DFT results

According to HSE06@PBE, KBiHf2O6 in Amm2 has a calculated smallest direct gap of 5.410 eV.
Measurements on unstrained La2O3 (Ia-3) find a volume of 18.62 Å³/atom (diffraction). At the PBE+D3(BJ) level, A-lanthanum(III) oxide (uniaxial strain ε = -2% along [0001]) shows a volume of 16 Å³/atom.